At the RPBE level, Nb2Se5 (space group I4/mmm) (at 1 GPa) shows a calculated band gap of 0.00 eV.
At the DFT (PBE) level, MnW2B2 (space group P4/mbm, tetragonal) shows a calculated band gap of 0.00 eV.
According to PBE+D3(BJ), HfSSe (space group P3m1, trigonal) (ε_biax = +1.5% in the (0001) plane, all other strains zero) has a calculated band gap of 0.72 eV.
At the HSE06@PBE level, ordered Sn0.75Ge0.25O (space group Cm, monoclinic) shows a calculated band gap of 0.97 eV.
According to r2SCAN meta-GGA, a 2D sheet of PtHfS2Te2 (uniaxial strain of +2% in the sheet plane, transverse to the shortest primitive vector) (remark: doubtful: so small a gap may close between the k-points) has a calculated band gap of 0.02 eV.
At the DFT (PBEsol) level, WSnSi (space group Cmcm) shows a calculated band gap of 0.00 eV.
At the HSE06@PBE level, Ga3PAs2 (space group Cm, monoclinic) shows a calculated band gap of 1.35 eV.
According to DFT (PBEsol), Al2SiO5 (space group C2/c, monoclinic) has a calculated band gap of 5.77 eV. As measured, Al2SiO5 (Pnma) has a band gap of 9.1 eV (single crystal, XPS valence edge plus core-level electron energy loss onset).